Calculated properties

| Compound | Symmetry | Case | Theory | Remark | Result | measured |
|---|---|---|---|---|---|---|
| Ni3As2O8 | P-1 | - | r2SCAN+rVV10 | - | largest single-site spin moment (m_max) 1.693 μ_B | - |
| monoclinic B2FeO4 | C2/c, no. 15 | - | SCAN | not the ground state | largest single-site spin moment (m_max) 3.688 μ_B | - |
| tetragonal AgGaMn2Te4 | I-42m, no. 121 | - | LDA | - | largest single-site spin moment (m_max) 3.975 μ_B | - |
| hexagonal CsNdS2 | P6_3/mmc, no. 194 | at 2 GPa | PBEsol+SOC | - | largest single-site spin moment (m_max) 2.856 μ_B; largest absolute orbital contribution to an atom's magnetic moment 1.915 μ_B | - |
| trigonal CdHgMn2Te4 | P3m1, no. 156 | on the lattice of CdHgZn2Te4 | TASK | - | largest single-site spin moment (m_max) 4.556 μ_B | - |
| wolframite-type nickel molybdate | P2/c, no. 13 | - | SCAN+rVV10 | not the ground state | largest single-site spin moment (m_max) 1.671 μ_B | NiMoO4 (C2/m): ordered moment = 1.45 μB (for Ni, 1.5 K, neutron powder diffraction) |
| tetragonal Cl2Fe2OS2Sr2 | I4/mmm, no. 139 | - | HSE | - | largest single-site spin moment (m_max) 3.571 μ_B | - |
| trigonal O6RuSrTe | P312, no. 149 | - | HSE | - | largest single-site spin moment (m_max) 1.338 μ_B | - |